Computed values

Stillinger-Weber (force field) gives HgZn4S3Se2 [R3m] a cell volume per atom of 22.0 Å^3/atom. r2SCAN meta-GGA gives SnGe3Si12 [Cm] ((100)-plane biaxial strain: +1.6%) a calculated minimum direct energy gap of 0.553 eV. HSE06@PBE gives Ca4PSbO [I4mm] a calculated band gap of 1.99 eV. PBE+U predicts that CaCoF5 [C2/c] has a lattice parameter a of 9.031 Å, a b-axis lattice constant of 6.525 Å, a c of 7.663 Å and a conventional unit cell angle β of 115.1 °. SevenNet-l3i5 (machine-learned potential) gives SrCaTa2O6 [Imm2] an E_form of -2.84 eV atom⁻¹. r2SCAN meta-GGA predicts that Pb2ZrTaO6 [P4/mmm] (-0.75% biaxial strain in the (001) plane) has an electronic DOS in a window of about ±0.2 eV centered on the Fermi energy of 0.440 states/eV per atom, an energy relative to the unstrained structure of 2.104 meV/atom and a ⟨σ_∥⟩ (tension positive) of -2.929 GPa. DFT (PBEsol) predicts that Mo2WO9 [P-3m1] (at 7.5 GPa) has a cell volume per atom of 13.2 Å^3/atom. WC predicts that ZrN [P63/mmc] (-1.5% biaxial strain in the (11-20) plane) has an electronic DOS in a window of about ±0.2 eV centered on the Fermi energy of 0.248 states/eV per atom, an energy relative to the unstrained structure of 9.704 meV/atom and a ⟨σ_∥⟩ (tension positive) of -9.096 GPa. revTPSS predicts that Co [Fm-3m] has a cell volume per atom of 10.5 Å^3/atom. Measurements on it find a volume of 11.13 Å³/atom (diffraction). PBE+U gives Ba4GdAs2P2 [Cmce] an E_form of -1.10 eV atom⁻¹. DFT (PBE) gives ScGaN2 [P3m1] an E_form of -0.93 eV atom⁻¹. PET-OMat-S (machine-learned potential) predicts that Ge4SnC3 [P3m1] has a Hill shear modulus of 58.50 GPa, a Young's modulus (Voigt–Reuss–Hill average) of 144.6 GPa, a C11 of 166.6 GPa, a C12 of 48.18 GPa, a C13 of 43.59 GPa and a C33 of 223.9 GPa. DFT (PBEsol) gives Sn2HfGeSi2N8 [Pm] (remark: doubtful) a hole eff. mass (directional harmonic avg.) of 1.361 m₀. DFT (PBEsol) gives SnGe3Te4 [C2/m] a cell volume per atom of 26.9 Å^3/atom. r2SCAN meta-GGA predicts that Pt2Si [P-62m] (+3.6% uniaxial strain along [0001], other dimensions held) (remark: doubtful) has an energy relative to the unstrained structure of 13.97 meV/atom. DFT-LDA predicts that YSc2InN4 [I-4m2] ((001)-plane biaxial strain: -1%) has an energy relative to the unstrained structure of 3.164 meV/atom and a ⟨σ_∥⟩ (tension positive) of -4.243 GPa.